DFT results

Calculations on the ruthenium nickel germanide RuNiGe₂ (space group P2₁/m, monoclinic) with PET-OMat-S (machine-learned potential) yield a volume of 14.5 Å³/atom.

Calculations on ordered NiGe₀.₁₂₅Si₀.₈₇₅ (space group Pm, monoclinic) with PET-OMat-S (machine-learned potential) yield a volume of 12.3 Å³/atom.

With WC, we obtain for cubic gallium(III) antimonide a volume of 28.5 Å³/atom.

Experiment gives Se (P21/c) a volume of 29.25 Å³/atom (150 K, diffraction). With rev-vdW-DF2, we obtain for Se (space group Pm-3m) a volume of 22.8 Å³/atom.

Calculations on HfZrN₂O (space group Cm, monoclinic) with PBEsol yield a volume of 11.8 Å³/atom.

As measured, LaTe (Fm-3m) has a volume of 32.91 Å³/atom (diffraction). With PBEsol, we obtain for rocksalt lanthanum monotelluride (space group Fm3̄m, cubic) a volume of 32.6 Å³/atom.

Calculations on GaInAsBi (space group R3m, rhombohedral) with PET-MAD-S 1.6 (machine-learned potential) yield a volume of 30.2 Å³/atom.

In experiments on NiFe (P4/mmm), the volume is 11.49 Å³/atom (diffraction). With EAM (force field), we obtain for the Ni-Fe compound NiFe (space group R3̄m, rhombohedral) a volume of 11.2 Å³/atom.

With PET-OMAD-S (machine-learned potential), we obtain for the Ag-Cu-Zn compound AgCuZn (space group Imma, orthorhombic) a volume of 15.1 Å³/atom.

Calculations on the tantalum niobium carbide Ta₂NbC₃ (space group P6̄2m, hexagonal) with PET-OMat-S (machine-learned potential) yield a volume of 12.3 Å³/atom.

With SevenNet-0 (machine-learned potential), we obtain for the sodium lithium tantalum oxide NaLiTa₂O₆ (space group R3, rhombohedral) a volume of 12.4 Å³/atom.

With MACE-MPA-0+D3(BJ) (machine-learned potential), we obtain for HfZrP₂I₂ (space group Pm, monoclinic) a volume of 28.1 Å³/atom.

In the lab, PdSi (Pnma) shows a volume of 14.65 Å³/atom (diffraction). Calculations on MnP-type palladium monosilicide with SevenNet-0 (machine-learned potential) (remark: doubtful: it relaxed to a cell whose proportions differ from the given one's by over 8%) yield a volume of 14.8 Å³/atom.

Calculations on the Ti-Mo compound TiMo (space group P2₁/m, monoclinic) with EAM (force field) yield a volume of 16.6 Å³/atom.

With PBEsol, we obtain for Ga2AlInO6 (space group R3) a volume of 10.0 Å³/atom.

With r2SCAN, we obtain for the platinum nickel silicide PtNi₃Si₄ (space group Pm, monoclinic) a volume of 12.7 Å³/atom.

Calculations on ordered Ga₀.₈Al₀.₂P (space group R3m, rhombohedral) with PET-MAD-S 1.6+D3(BJ) (machine-learned potential) yield a volume of 20.0 Å³/atom.

Calculations on the magnesium aluminum silicide Mg₃AlSi₈ (space group R3̄m, rhombohedral) with PBEsol yield a volume of 18.6 Å³/atom.

With PET-OMat-S (machine-learned potential), we obtain for the Co-Ag compound CoAg (space group P6̄m2, hexagonal) a volume of 14.6 Å³/atom.

With Tersoff (force field), we obtain for ordered Si₀.₁₂₅Ge₀.₈₇₅ (space group P4̄3m, cubic) a volume of 22.3 Å³/atom.

With MACE-MPA-0 (machine-learned potential), we obtain for the barium strontium platinum antimonide BaSrPt₂Sb₆ (space group Amm2, orthorhombic) a volume of 28.3 Å³/atom.

Calculations on Bi₃SbTe₆ (space group Cm, monoclinic) with SevenNet-0+D3(BJ) (machine-learned potential) yield a volume of 33.0 Å³/atom.

Calculations on the Ag-Cu-Sn compound AgCu₂Sn (space group P2₁/m, monoclinic) with PBE yield a volume of 16.3 Å³/atom.

With PET-MAD-S 1.6 (machine-learned potential), we obtain for Al2B2N3P (space group Cm) a volume of 11.1 Å³/atom.